First-principles data

defect chalcopyrite CdIn2Te4 by HSE06+D3 => calculated bandgap 1.72 eV; vs expt.: band gap = 1.15 eV (293 K, indirect, unpolarized, optical absorption)
corundum-type Ti2O3 [R-3c] by r²SCANh => calculated bandgap 0.88 eV; vs expt.: band gap = 0.2 eV (corundum, 298 K)
NiPS3 [C2/m, monoclinic], r2SCAN+rVV10 optimized structure by G0W0 from r²SCAN => calculated bandgap 2.34 eV; vs expt.: optical gap = 1.8 eV (roughly, the onset of absorption above weak d–d peaks, between 10 and 400 K, by spectroscopic ellipsometry, on a single crystal)
Cd12Ge17B8O58 [P-4, tetragonal] by r²SCAN+D3 => calculated bandgap 2.72 eV; vs expt.: Cd12Ge17B8O58 (phase not stated): band gap = 4.27 eV (powder)
tetragonal Zn3P2, r²SCAN-relaxed geometry by G0W0 from PBE => calculated bandgap 0.99 eV; vs expt.: band gap = 1.5 eV
Na3WO4Cl [P4/nmm, tetragonal], r²SCAN-relaxed geometry by G0W0 from r²SCAN => calculated bandgap 7.71 eV
(NH4)6Sb4(SO4)3F12 [P3, trigonal] by r²SCANh => calculated bandgap 5.36 eV
Ni2SiO4 [Fd-3m] by HSEsol => calculated bandgap 4.79 eV
Ba2BiInSe5 [Cmc21, orthorhombic], r2SCAN+rVV10 optimized structure by evGW0 => calculated bandgap 2.17 eV; vs expt.: optical gap = 1.4 eV (powder, 298 K, diffuse reflectance)
ilmenite-type NiTiO3 by PBE0 => calculated bandgap 5.18 eV
EuSe2 [I4/mcm], on the r2SCAN+rVV10 structure by LAK => calculated bandgap 0.00 eV
NaAsS2 [P21/c, monoclinic], r²SCAN-relaxed geometry by G0W0 from PBE => calculated bandgap 2.32 eV; vs expt.: band gap = 2.23 eV